Simulation summary

BLYP gives AlGaSb2 in #26 a computed smallest valence-to-conduction band gap at the same k-point of 0.483 eV.
hybrid DFT (HSE06) gives AgK3O2 in #72 a computed smallest valence-to-conduction band gap at the same k-point of 3.107 eV.
HSE06@PBE gives NaCl (table salt) in #63 (on the lattice of InCl) a computed smallest valence-to-conduction band gap at the same k-point of 5.266 eV. Measurements on unstrained NaCl (NaCl type, Fm-3m) find a band gap of 8.5 eV.
hybrid DFT (HSE06) predicts that antiperovskite Mg3NSb (at 6 GPa) has a computed smallest valence-to-conduction band gap at the same k-point of 1.528 eV. As measured, Mg3NSb (Pm-3m) has a smallest direct gap of 1.3 eV (film, 295 K, optical absorption onset).
DD-RSH-CAM gives Cd2S3Se3Zn4 in #156 (-0.5% biaxial strain in the (10-10) plane) a computed smallest valence-to-conduction band gap at the same k-point of 2.228 eV.
DFT (PBEsol) predicts that Al4AsP3 in #115 (-0.8% uniaxial strain along [100]) has a computed smallest valence-to-conduction band gap at the same k-point of 1.327 eV.
BEEF-vdW predicts that Cl2HK in #166 has a computed smallest valence-to-conduction band gap at the same k-point of 5.166 eV.
DD-RSH-CAM gives Ag3Cs3Sb2 in #166 a computed smallest valence-to-conduction band gap at the same k-point of 2.232 eV.
N12-SX predicts that CdNa2P2Zn in #187 has a computed smallest valence-to-conduction band gap at the same k-point of 1.173 eV.
hybrid DFT (HSE06) gives MgZn2O3 in I-4m2 (at 8 GPa) a computed smallest valence-to-conduction band gap at the same k-point of 3.204 eV. Experimentally, MgZn2O3 (alloy, P63mc) has a band gap of 3.99 eV (film, optical transmission).
HLE16 predicts that BaCa2SeO6 in R-3 (-2% biaxial strain in the (0001) plane) has a computed smallest valence-to-conduction band gap at the same k-point of 3.217 eV.
HISS+SOC predicts that PbHg2ZnS4 in R3m has a computed smallest valence-to-conduction band gap at the same k-point of 1.581 eV.
DFT (PBEsol) predicts that CdTe4Zn3 in #115 (+0.8% biaxial strain in the (001) plane) has a computed smallest valence-to-conduction band gap at the same k-point of 1.001 eV.
DD-RSH-CAM gives CdCl2 (cadmium(II) chloride) in #164 a computed smallest valence-to-conduction band gap at the same k-point of 6.420 eV. In the lab, CdCl2 (R-3m) shows a band gap of 6.4 eV (single crystal, near-normal-incidence reflectance).
evGW0@r²SCAN predicts that BePSb3Si2Zn in #1 has a computed smallest valence-to-conduction band gap at the same k-point of 1.322 eV.
B3LYP gives Mg2O8P2Sr in #148 (on the lattice of BaMg2P2O8) a computed smallest valence-to-conduction band gap at the same k-point of 7.388 eV.
hybrid DFT (HSE06) gives Al5NP4 in #160 a computed smallest valence-to-conduction band gap at the same k-point of 1.375 eV and a hole eff. mass (directional harmonic avg.) of 0.401 m0.
DFT (PBEsol) predicts that Ag2BaGeSSe3 in #1 (+2% uniaxial strain along [100], other dimensions held) (remark: doubtful: the gap is so narrow that the bands may be crossed or inverted) has a computed smallest valence-to-conduction band gap at the same k-point of 0.121 eV.
DFT (PBEsol) gives Ba3S8Sn2Sr in #5 a computed smallest valence-to-conduction band gap at the same k-point of 2.418 eV.
hybrid DFT (HSE06) gives LaO6PbSb in #149 (-1% biaxial strain in the (11-20) plane) a computed smallest valence-to-conduction band gap at the same k-point of 3.828 eV.
hybrid DFT (HSE06) predicts that Ga2Te5 (digallium pentatelluride) in #87 has a computed smallest valence-to-conduction band gap at the same k-point of 1.690 eV. In the lab, Ga2Te5 (I4/m) shows a smallest direct gap of 1.36 eV (film, optical absorption corrected for scattering).
mBJ gives Al2B3N5 in #119 (+2% biaxial strain in the (100) plane) a computed smallest valence-to-conduction band gap at the same k-point of 4.602 eV.
GW (G₀W₀@HSE06) predicts that beta-ethanedioic acid (at 2 GPa) has a computed smallest valence-to-conduction band gap at the same k-point of 7.388 eV.
vdW-DF3-opt1 gives LiAgGa2Te4 in I-4 (+2.4% uniaxial strain along [110]) a computed smallest valence-to-conduction band gap at the same k-point of 0.946 eV.
r²SCAN0 predicts that KRbAg2O4 in Amm2 (at 5 GPa) has a computed smallest valence-to-conduction band gap at the same k-point of 3.844 eV.
rVV10 predicts that Sb2SnTe4 in #166 (-1.2% biaxial strain in the (0001) plane) has a computed smallest valence-to-conduction band gap at the same k-point of 0.155 eV.
DFT (r2SCAN) gives InGa2P3 in I-4m2 (at 2 GPa) a computed smallest valence-to-conduction band gap at the same k-point of 1.725 eV.
HSE06+D3(BJ) gives As2O3 (diarsenic trioxide) in #62 a computed smallest valence-to-conduction band gap at the same k-point of 3.495 eV. When As2O3 (monoclinic, P21/c) is measured, the band gap is 4.0 eV.
TASK predicts that AlAs3BIn in #31 has a computed smallest valence-to-conduction band gap at the same k-point of 1.107 eV.
PBEsol0 gives CSi2Sn in #42 (+3.6% biaxial strain in the (001) plane) (remark: doubtful) a computed smallest valence-to-conduction band gap at the same k-point of 1.006 eV.
hybrid DFT (HSE06) gives CuInSe2 (copper indium selenide) in #115 a computed smallest valence-to-conduction band gap at the same k-point of 0.682 eV. When CuInSe2 (chalcopyrite, I-42d) is measured, the band gap is 1.0 eV (298 K).
hybrid DFT (HSE06) gives SSc2Se2 in #71 (at 3 GPa) a computed smallest valence-to-conduction band gap at the same k-point of 1.789 eV.